Within BEEF-vdW, γ-copper(I) chloride is found to have a calculated electronic band gap of 0.64 eV. In experiments on CuCl (F-43m), the band gap is 3.4 eV (sphalerite, 4.2 K, direct).
Within GGA-PBEsol, wurtzite magnesium telluride is found to have a calculated electronic band gap of 2.38 eV. Measurements on MgTe (P63mc) find a band gap of 3.49 eV (β, wurtzite, direct).
CsCl-type cesium bromide in Pm-3m (using the r2SCAN-rVV10 relaxed structure) was studied in G0W0@r2SCAN, where its calculated electronic band gap equals 7.39 eV. Experimentally, CsBr (Pm-3m) has a band gap of 7.3 eV (CsCl type, mostly low-temperature values).
Within PBE+D3, ZnAs2 (zinc diarsenide) in P2_1/c is found to have a calculated electronic band gap of 0.29 eV. Experimentally, ZnAs2 (P21/c) has a band gap of 0.92 eV.
Within r2SCAN+rVV10's gap plus its shift to 300 K, by r2SCAN's harmonic phonons, and in part a learned potential's expansion of a structure that it relaxed and DFT didn't, Cs2HgSe2 in Pbam (using the r2SCAN-rVV10 relaxed structure) is found to have a calculated electronic band gap of 1.79 eV. Experiment gives it an optical gap of 3.0 eV (at an unstated temperature, by diffuse reflectance, on a powder).
CuNb3O8 in P2_1/c (r²SCAN-relaxed geometry) was studied in CAM-B3LYP, where its calculated electronic band gap equals 4.63 eV. Experiment gives it a band gap of 1.3 eV (300 K).
2H-molybdenum diselenide was studied in HSEsol, where its calculated electronic band gap equals 1.50 eV. Experimentally, it has a band gap of 1.1 eV (indirect).
WOCl4 (tungsten oxytetrachloride) in I4 was studied in PBE0, where its calculated electronic band gap equals 3.77 eV.
Ag2MoI4O14 in C2/c was studied in vdW-DF-cx, where its calculated electronic band gap equals 1.62 eV.
cesium silver bismuth bromide double perovskite was studied in vdW-DF3-opt2, where its calculated electronic band gap equals 1.17 eV. In experiments on it, the band gap is 1.95 eV (double perovskite).
Ba4B11O20F in Cmc21 (on the r2SCAN structure) was studied in G0W0@PBE, where its calculated electronic band gap equals 7.78 eV.
Within HSE06 with spin-orbit coupling, Cu2S4SnTl2 in Ibam (r²SCAN-relaxed geometry) is found to have a calculated electronic band gap of 0.91 eV. When it is measured, the band gap is 1.4 eV (powder).
Within PBE0, Rb2CuVS4 in Fddd (on the r2SCAN+rVV10 structure) is found to have a calculated electronic band gap of 3.05 eV.
chalcopyrite cadmium germanium arsenide (using the r2SCAN-rVV10 relaxed structure) was studied in HSE06, where its calculated electronic band gap equals 0.52 eV. In experiments on it, the band gap is 0.53 eV (chalcopyrite, 298 K).
Within BEEF-vdW, EuGe2-type strontium digermanide is found to have a calculated electronic band gap of 0.00 eV.
YbB6 (ytterbium hexaboride) in Pm-3m was studied in PBE0, where its calculated electronic band gap equals 0.51 eV. In the lab, it shows a band gap of 0.3 eV (approximate, between B 2p valence and Yb 5d conduction states).
Within LAK, BaIn2La2S7 in Pbam is found to have a calculated electronic band gap of 2.14 eV.
Within DD-r2SCANH with spin-orbit coupling, I3KO13V2 in Ima2 (r²SCAN-relaxed geometry) is found to have a calculated electronic band gap of 3.42 eV.
Within HSE06, CuSO4 (copper(II) sulfate) in Pnma is found to have a calculated electronic band gap of 3.77 eV.
Cl5Pb2Rb in P2_1/c (using the r2SCAN-rVV10 relaxed structure) was studied in PBE0, where its calculated electronic band gap equals 5.29 eV. In the lab, Cl5Pb2Rb (P21/c) shows a band gap of 4.83 eV (monoclinic).
Within HSE06+D3, Bi2O5Sr2 in Pnma is found to have a calculated electronic band gap of 3.20 eV.
Within LDA, scheelite-type barium tungstate in I4_1/a is found to have a calculated electronic band gap of 4.67 eV.
La3LuSe6 in Pnnm was studied in r2SCAN0, where its calculated electronic band gap equals 1.95 eV. As measured, it has a band gap of 1.26 eV (powder, diffuse reflectance).
Within AM05, O6Os2Rb beta-pyrochlore is found to have a calculated electronic band gap of 0.00 eV. In the lab, O6Os2Rb (Fd-3m) shows a band gap of 0 eV (a metal, no gap).
corundum-type V2O3 in R-3c was studied in r2SCANh, where its calculated electronic band gap equals 1.40 eV. As measured, V2O3 (phase not stated) has a band gap of 0.6 eV (approximate, insulating phase below about 150 K).
GeIn2Na2Se6 in Cc (using the r2SCAN-rVV10 relaxed structure) was studied in DD-r2SCANH with spin-orbit coupling, where its calculated electronic band gap equals 2.84 eV. In the lab, GeIn2Na2Se6 (Cc) shows an optical gap of 2.47 eV (at an unstated temperature).
delta-cesium lead triiodide in Pnma was studied in HSEsol, where its calculated electronic band gap equals 3.11 eV.
Within r2SCAN0, B3Cd4O10Y in Cm is found to have a calculated electronic band gap of 4.92 eV.
diopside (calcium magnesium metasilicate) was studied in r²SCAN, where its calculated electronic band gap equals 5.98 eV.
Within optB88-vdW, Cr3Si in Pm-3n is found to have a calculated electronic band gap of 0.00 eV. Experiment gives it a band gap of 0 eV (A15, metallic, no gap).
zinc-blende gallium phosphide in F-43m was studied in PBE0, where its calculated electronic band gap equals 2.94 eV. Experiment gives it a band gap of 2.2 eV (zincblende, 300 K).
Within revPBE, zinc-blende HgSe in F-43m is found to have a calculated electronic band gap of 0.00 eV. In the lab, it shows a band gap of 0.0 eV (zero-gap material).